Relaxed structures from a DFT study of InSb (F-43m) with Ge on 1.56% of the In sites (2.3×10²⁰ cm⁻³); periodic array of neutral dopants, at the undoped r2SCAN+rVV10 lattice

They can include metastable forms, forms that only their symmetry keeps from distorting, and reference structures, such as a clean host or a free molecule. Many lattices were held, and may come from another functional.

A doped cell (1 Ge, 63 In and 64 Sb atoms), relaxed in r2SCAN on the undoped crystal's lattice:
128
Lattice="0 13.0415 13.0415 13.0415 0 13.0415 13.0415 13.0415 0" pbc="T T T"
Ge 0 0 0
In 6.521 6.521 0.005
Sb 1.577 1.577 1.577
Sb 4.879 4.879 1.627
Sb 8.163 8.163 1.627
Sb 11.465 11.465 1.577
In 6.517 3.261 3.261
In 3.261 6.517 3.261
In 9.781 6.524 3.261
In 6.524 9.781 3.261
Sb 4.879 1.627 4.879
Sb 1.627 4.879 4.879
Sb 8.151 4.89 4.89
Sb 4.89 8.151 4.89
Sb 11.414 8.163 4.879
Sb 8.163 11.414 4.879
Sb 14.672 11.411 4.896
Sb 11.411 14.672 4.896
In 6.521 0.005 6.521
In 3.261 3.261 6.517
In 9.781 3.261 6.524
In 0.005 6.521 6.521
In 6.521 6.521 6.521
In 13.036 6.521 6.521
In 3.261 9.781 6.524
In 9.781 9.781 6.517
In 16.304 9.779 6.524
In 6.521 13.036 6.521
In 13.041 13.041 6.527
In 9.779 16.304 6.524
Sb 8.163 1.627 8.163
Sb 4.89 4.89 8.151
Sb 11.414 4.879 8.163
Sb 1.627 8.163 8.163
Sb 8.151 8.151 8.151
Sb 14.67 8.15 8.15
Sb 4.879 11.414 8.163
Sb 11.41 11.41 8.152
Sb 17.933 11.413 8.15
Sb 8.15 14.67 8.15
Sb 14.673 14.673 8.152
Sb 11.413 17.933 8.15
In 6.524 3.261 9.781
In 3.261 6.524 9.781
In 9.781 6.517 9.781
In 16.304 6.524 9.779
In 6.517 9.781 9.781
In 13.042 9.781 9.781
In 19.559 9.779 9.779
In 9.781 13.042 9.781
In 16.302 13.041 9.781
In 6.524 16.304 9.779
In 13.041 16.302 9.781
In 9.779 19.559 9.779
Sb 8.163 4.879 11.414
Sb 14.672 4.896 11.411
Sb 4.879 8.163 11.414
Sb 11.41 8.152 11.41
Sb 17.933 8.15 11.413
Sb 8.152 11.41 11.41
Sb 14.671 11.412 11.412
Sb 21.187 11.411 11.411
Sb 4.896 14.672 11.411
Sb 11.412 14.671 11.412
Sb 17.931 14.673 11.41
Sb 8.15 17.933 11.413
Sb 14.673 17.931 11.41
Sb 11.411 21.187 11.411
Sb 11.465 1.577 11.465
Sb 1.577 11.465 11.465
In 6.521 6.521 13.036
In 13.041 6.527 13.041
In 9.781 9.781 13.042
In 16.302 9.781 13.041
In 6.527 13.041 13.041
In 13.041 13.041 13.041
In 19.556 13.041 13.041
In 9.781 16.302 13.041
In 16.302 16.302 13.042
In 13.041 19.556 13.041
In 22.837 16.288 13.053
In 16.288 22.837 13.053
Sb 11.411 4.896 14.672
Sb 8.15 8.15 14.67
Sb 14.673 8.152 14.673
Sb 4.896 11.411 14.672
Sb 11.412 11.412 14.671
Sb 17.931 11.41 14.673
Sb 8.152 14.673 14.673
Sb 14.671 14.671 14.671
Sb 21.187 14.672 14.672
Sb 11.41 17.931 14.673
Sb 17.933 17.933 14.67
Sb 14.672 21.187 14.672
In 9.779 6.524 16.304
In 6.524 9.779 16.304
In 13.041 9.781 16.302
In 9.781 13.041 16.302
In 16.302 13.042 16.302
In 22.837 13.053 16.288
In 13.042 16.302 16.302
In 19.559 16.304 16.304
In 26.071 16.288 16.288
In 16.304 19.559 16.304
In 13.053 22.837 16.288
In 16.288 26.071 16.288
Sb 11.413 8.15 17.933
Sb 8.15 11.413 17.933
Sb 14.673 11.41 17.931
Sb 11.41 14.673 17.931
Sb 17.933 14.67 17.933
Sb 14.67 17.933 17.933
Sb 21.192 17.932 17.932
Sb 17.932 21.192 17.932
In 9.779 9.779 19.559
In 13.041 13.041 19.556
In 16.304 16.304 19.559
In 19.562 19.562 19.562
Sb 11.411 11.411 21.187
Sb 14.672 14.672 21.187
Sb 17.932 17.932 21.192
Sb 21.192 21.192 21.192
In 16.288 13.053 22.837
In 13.053 16.288 22.837
In 26.071 22.837 22.837
In 22.837 26.071 22.837
In 16.288 16.288 26.071
In 22.837 22.837 26.071
